DFT results

Formula, Symmetry, Case, Method, Result, experimental value
Pb2ZrHfO6, P4/mmm, on the lattice of Pb2ZrTiO6, DFT-PBE, second-order elastic constant C33 394.0 GPa; second-order elastic constant C44 72.00 GPa; polycrystalline Poisson's ratio ν (Hill average) 0.305; longitudinal acoustic velocity (polycrystalline average) 6.006 km/s; aggregate shear-wave velocity VS 3.181 km/s; Debye temperature (elastic) 443.9 K, -
Cs2S, P6_3/mmc, -, DFT-PBEsol, second-order elastic constant C33 23.81 GPa; second-order elastic constant C44 11.27 GPa, -
ZnMgO2, P3m1, -, DFT-PBEsol, second-order elastic constant C33 169.5 GPa; second-order elastic constant C44 43.11 GPa; polycrystalline Poisson's ratio ν (Hill average) 0.352; longitudinal acoustic velocity (polycrystalline average) 6.635 km/s; aggregate shear-wave velocity VS 3.167 km/s; Debye temperature (elastic) 465.4 K, -
SnC, R-3m, -, DFT (LDA), second-order elastic constant C33 272.7 GPa; second-order elastic constant C44 23.85 GPa, -
hexagonal GaN, -, -, DFT (LDA), second-order elastic constant C33 402.5 GPa; second-order elastic constant C44 94.62 GPa; polycrystalline Poisson's ratio ν (Hill average) 0.264; Vickers hardness predicted by an empirical model 16.82 GPa; longitudinal acoustic velocity (polycrystalline average) 7.487 km/s; aggregate shear-wave velocity VS 4.240 km/s, "C33 379 GPa (wurtzite), C44 105 GPa (single crystal, 300 K), Poisson's ratio 0.255 (isotropic average of measured elastic constants), Vickers hardness 15.1 GPa, longitudinal speed of sound 7.799 km/s (single crystal, average of measured single-crystal elastic constants), transverse speed of sound 4.44 km/s (from the single-crystal elastic constants)"
Ti3C2Si, P6_3/mmc, -, DFT-PBEsol, second-order elastic constant C33 370.1 GPa; second-order elastic constant C44 167.3 GPa; polycrystalline Poisson's ratio ν (Hill average) 0.195; longitudinal acoustic velocity (polycrystalline average) 9.284 km/s; aggregate shear-wave velocity VS 5.715 km/s; Debye temperature (elastic) 826.0 K, "Poisson's ratio 0.2 (polycrystal), longitudinal speed of sound 9.142 km/s (polycrystal, ultrasonic pulse-echo), transverse speed of sound 5.61 km/s (polycrystal), Debye temperature 784 K (312 MAX phase, from elastic constants)"
Ga2O3, P-3m1, -, DFT-PBE, second-order elastic constant C33 7.00 GPa; second-order elastic constant C44 8.15 GPa; polycrystalline Poisson's ratio ν (Hill average) 0.372; longitudinal acoustic velocity (polycrystalline average) 3.653 km/s; aggregate shear-wave velocity VS 1.648 km/s; Debye temperature (elastic) 243.4 K, "Ga2O3 (C2/m): Debye temperature 738 K; Ga2O3 (β, C2/m): Poisson's ratio 0.295 (298 K, Voigt average of measured single-crystal stiffnesses)"
Al2PSb, R3m, -, DFT-PBEsol, second-order elastic constant C33 131.9 GPa; second-order elastic constant C44 30.68 GPa, -
In3P2As, I-4m2, -, DFT-PBEsol, second-order elastic constant C33 88.62 GPa; second-order elastic constant C44 40.35 GPa; polycrystalline Poisson's ratio ν (Hill average) 0.292; Vickers hardness predicted by an empirical model 4.582 GPa; longitudinal acoustic velocity (polycrystalline average) 4.515 km/s; aggregate shear-wave velocity VS 2.448 km/s, -
Li3Cl2F, I4/mmm, -, DFT-PBEsol, second-order elastic constant C33 34.59 GPa; second-order elastic constant C44 22.79 GPa; polycrystalline Poisson's ratio ν (Hill average) 0.209; longitudinal acoustic velocity (polycrystalline average) 5.123 km/s; aggregate shear-wave velocity VS 3.109 km/s; Debye temperature (elastic) 422.5 K, -
MoSiAs, P4/nmm, -, DFT-r2SCAN, second-order elastic constant C33 285.6 GPa; second-order elastic constant C44 90.51 GPa; polycrystalline Poisson's ratio ν (Hill average) 0.271; longitudinal acoustic velocity (polycrystalline average) 6.363 km/s; aggregate shear-wave velocity VS 3.569 km/s; Debye temperature (elastic) 475.6 K, -
Zn2HgTe3, P6_3mc, -, DFT-PBEsol, second-order elastic constant C33 91.98 GPa; second-order elastic constant C44 15.93 GPa; polycrystalline Poisson's ratio ν (Hill average) 0.318; longitudinal acoustic velocity (polycrystalline average) 3.303 km/s; aggregate shear-wave velocity VS 1.705 km/s; Debye temperature (elastic) 182.9 K, -
alpha-WO3, P4/nmm, -, DFT-PBEsol, second-order elastic constant C33 240.5 GPa; second-order elastic constant C44 60.82 GPa, -
GeS, R3m, -, DFT-PBEsol, second-order elastic constant C33 61.87 GPa; second-order elastic constant C44 56.74 GPa; polycrystalline Poisson's ratio ν (Hill average) 0.200; longitudinal acoustic velocity (polycrystalline average) 4.883 km/s; aggregate shear-wave velocity VS 2.991 km/s; Debye temperature (elastic) 367.1 K, -
2H-GaP, -, -, DFT-PBEsol, second-order elastic constant C33 184.9 GPa; second-order elastic constant C44 40.19 GPa; polycrystalline Poisson's ratio ν (Hill average) 0.261; Vickers hardness predicted by an empirical model 7.466 GPa; longitudinal acoustic velocity (polycrystalline average) 6.137 km/s; aggregate shear-wave velocity VS 3.491 km/s, "GaP (F-43m): Poisson's ratio 0.31 (single crystal), Knoop hardness 8.24 GPa, longitudinal speed of sound 6.32 km/s (298 K), transverse speed of sound 3.75 km/s"
Al2AsSb, P3m1, -, DFT-r2SCAN, second-order elastic constant C33 138.7 GPa; second-order elastic constant C44 29.54 GPa; polycrystalline Poisson's ratio ν (Hill average) 0.260; Vickers hardness predicted by an empirical model 5.509 GPa; longitudinal acoustic velocity (polycrystalline average) 5.311 km/s; aggregate shear-wave velocity VS 3.025 km/s, -
hcp Ru, P6_3/mmc, external pressure of 4 GPa, DFT-PBE, second-order elastic constant C33 687.9 GPa; second-order elastic constant C44 197.3 GPa, "Ru (hexagonal, P63/mmc) at ambient pressure: C33 640.5 GPa (single crystal, 293 K, ultrasonic), C44 189.2 GPa (single crystal, 293 K, ultrasonic)"
SnTaSe4, P-3m1, -, PBE+D3(BJ), second-order elastic constant C33 46.80 GPa; second-order elastic constant C44 13.82 GPa, -
Cd2ZnTe3, P3m1, -, DFT-r2SCAN, second-order elastic constant C33 78.39 GPa; second-order elastic constant C44 14.57 GPa; polycrystalline Poisson's ratio ν (Hill average) 0.327; longitudinal acoustic velocity (polycrystalline average) 3.385 km/s; aggregate shear-wave velocity VS 1.718 km/s; Debye temperature (elastic) 179.1 K, -
BaCd2P2, P-3m1, on the lattice of BaCd2As2, DFT-PBEsol, second-order elastic constant C33 81.13 GPa; second-order elastic constant C44 27.88 GPa; polycrystalline Poisson's ratio ν (Hill average) 0.200; longitudinal acoustic velocity (polycrystalline average) 3.946 km/s; aggregate shear-wave velocity VS 2.417 km/s; Debye temperature (elastic) 265.0 K, -
rutile HfO2, P4_2/mnm, -, r²SCAN+D3(BJ)-ATM, second-order elastic constant C33 491.8 GPa; second-order elastic constant C44 109.7 GPa, -
Ga2CdSe4, I-4, fixed CdGa2S4 cell, DFT-PBEsol, second-order elastic constant C33 82.91 GPa; second-order elastic constant C44 37.95 GPa; polycrystalline Poisson's ratio ν (Hill average) 0.355; longitudinal acoustic velocity (polycrystalline average) 4.044 km/s; aggregate shear-wave velocity VS 1.917 km/s; Debye temperature (elastic) 228.5 K, -
2H-AlN, -, -, DFT (LDA), second-order elastic constant C33 374.5 GPa; second-order elastic constant C44 115.5 GPa; polycrystalline Poisson's ratio ν (Hill average) 0.249; Vickers hardness predicted by an empirical model 18.68 GPa; longitudinal acoustic velocity (polycrystalline average) 10.54 km/s; aggregate shear-wave velocity VS 6.092 km/s, "C33 388.5 GPa (single crystal, 300 K), C44 123 GPa (hexagonal, single crystal, extracted by fitting measured SAW data, surface acoustic wave velocities), Poisson's ratio 0.24 (ceramic, 298 K, hot-pressed), Knoop hardness 1200 kgf/mm² (wurtzite, 300 K), longitudinal speed of sound 10.79 km/s (ceramic, average over several tests, plate impact tests), transverse speed of sound 6333 m/s (wurtzite)"
rutile MgF2, P42/mnm, on the lattice of CoF2, DFT-r2SCAN, second-order elastic constant C33 161.7 GPa; second-order elastic constant C44 54.13 GPa; polycrystalline Poisson's ratio ν (Hill average) 0.234; longitudinal acoustic velocity (polycrystalline average) 7.010 km/s; aggregate shear-wave velocity VS 4.130 km/s; Debye temperature (elastic) 603.4 K, "unstrained MgF2 (P42/mnm): C44 56.5 GPa (single crystal), Poisson's ratio 0.269, Debye temperature 626 K (single crystal, 173 K, from elastic constants); unstrained MgF2 (rutile, P42/mnm): longitudinal speed of sound 7.4 km/s (polycrystal), transverse speed of sound 4.164 km/s (polycrystal, 298 K, ultrasonic pulse); unstrained MgF2 (tetragonal, P42/mnm): C33 199 GPa (single crystal, 298 K)"